Task: estimate the GLLB-SC result for SnGe$_{7}$Se$_{5}$Te$_{3}$ [Pm] ((001)-plane biaxial strain: +1.5%).
Answer: calculated bandgap energy 1.12 eV

Task: estimate the PW91 result for MgCdAsCl [P-6m2].
Answer: bulk modulus B 44 GPa

Q: What does r²SCAN give for SnSi$_{3}$Ge$_{4}$ [P3m1]?
A: The average volume per atom is 23.1 Å³/atom.

Q: What does GFN1-xTB (tight binding) give for NiSi$_{2}$ [Fm-3m] ((110)-plane biaxial strain: +1%)?
A: The average volume per atom is 15.0 Å³/atom.
As measured, unstrained NiSi2 (Fm-3m) has a volume of 13.17 Å³/atom (diffraction).

Task: estimate the LDA result for CdHgSe$_{2}$ [P-4m2] (remark: doubtful).
Answer: C$_{44}$ 21.72 GPa, Poisson's ratio (Voigt–Reuss–Hill average) 0.387, longitudinal sound velocity v$_{l}$ (polycrystalline) 3.297 km s⁻¹, speed of sound (shear waves, polycrystal) 1.417 km s⁻¹ and Debye temperature derived from elastic moduli 157.4 K

Q: What does PBEsol give for LiInO$_{2}$ [R-3m] (ε_[0001] = +0.75%, uniaxial)?
A: The calculated lowest direct bandgap is 2.469 eV.

Q: What does GFN1-xTB (tight binding) give for W$_{4}$S$_{7}$Se [P3m1] (at p = 0.5 GPa)?
A: The average volume per atom is 17.1 Å³/atom.

Task: estimate the PBE result for NaBiRu$_{2}$O$_{6}$ [Cmm2].
Answer: DOS near E$_{F}$ (about ±0.2 eV) 0.523 states/eV per atom and ΔE (vs. P4mm phase) -1.22 meV atom⁻¹